Simulation summary

Compound; Symmetry; System; Functional; Remark; Result; measured
FeCoPtNi; P2/m; -; GGA-PBE; -; net magnetic moment 1.4 μB/atom; FeCoPtNi (alloy, Fm-3m): saturation moment per atom 1.452 μB (50 K, isothermal magnetization)
hexagonal silver(I) oxide; -; +1% uniaxial strain along [11-20]; GGA-PBEsol; -; "density of states at the Fermi level 0.674 states/eV per atom; mean Fermi velocity 3.670 10⁵ m/s; energy relative to the unstrained cell 0.116 meV/atom; uniaxial stress, positive in tension 0.452 GPa"; -
ordered Ga₀.₇₅Al₀.₂₅N; P4̄3m; +0.5% uniaxial strain along [111]; GGA-PBE; -; "energy relative to the unstrained cell 0.295 meV/atom; uniaxial stress, positive in tension 1.764 GPa"; -
Ge₃S₄Se₂; P3̄m1; -; HSE; -; calculated band gap 0.4 eV; -
monoclinic LiVO3; C2/c; +1.5% uniaxial strain along [001]; GGA-PBEsol; -; "energy relative to the unstrained cell 0.618 meV/atom; uniaxial stress, positive in tension 1.264 GPa"; -
Fe₃Pd₂; P4/mmm; -; SevenNet-l3i5 (machine-learned potential); -; "elastic constant C44 59.02 GPa; Poisson's ratio (Hill average) 0.383; longitudinal speed of sound in a polycrystal 5.300 km/s; transverse speed of sound in a polycrystal 2.307 km/s; elastic Debye temperature 325.8 K"; -
LiNb2AgO6; R32; -; GGA-PBE; -; mean electron effective mass 0.59 m_e; -
BiSbTe₃; -; sheet, +1.5% uniaxial strain in its plane, at right angles to a shortest lattice vector, other dimensions held; HSE06@PBE; -; electron affinity 4.2 eV; -
GeS (germanium monosulfide); -; sheet, -1.2% uniaxial strain in its plane, at right angles to a shortest lattice vector; DFT-LDA; without LO-TO splitting; highest zone-center phonon frequency 329 cm-1; -
NaBa2Mn3O6; Fmmm; -; PBE+U; -; "lattice constant a 8.532 Å; lattice constant b 11.57 Å; lattice constant c 14.88 Å"; -
LaYAl₂O₆; P4/mmm; -; BLYP; doubtful; hole mass (harmonic mean over directions) 0.892 m_e; -
In₂AlN₃; I4̄m2; on the lattice of Ga2AlN3; GGA-PBE; -; calculated smallest direct gap 1.173 eV; -